DFT results

With MEAM (force field), we obtain for CoTi [R$\bar{3}$m] (remark: doubtful: it relaxed to a cell whose proportions differ from the given one's by over 8%) an energy relative to the P-6m2 structure of 39.11 meV/atom. Calculations on Ba$_2$H$_3$NSe$_6$ [P$\bar{6}$2m] with PBE (remark: without LO-TO splitting) yield a highest zone-center phonon of 2265 cm⁻¹. When unstrained SnO (P4/nmm) is measured, the volume is 18.13 Å³/atom (296 K, diffraction). With r2SCAN+D3(BJ), we obtain for alpha-SnO [P4/nmm] (+1.2% biaxial strain in the (001) plane) a volume of 17 Å³ per atom. Experimentally, unstrained BaZrO3 (cubic perovskite, Pm-3m) has a band gap of 5.3 eV. With GW (G₀W₀@LDA), we obtain for cubic BZO [Pm$\bar{3}$m] (+1.6% uniaxial strain along [111]) a calculated band gap of 4.8 eV.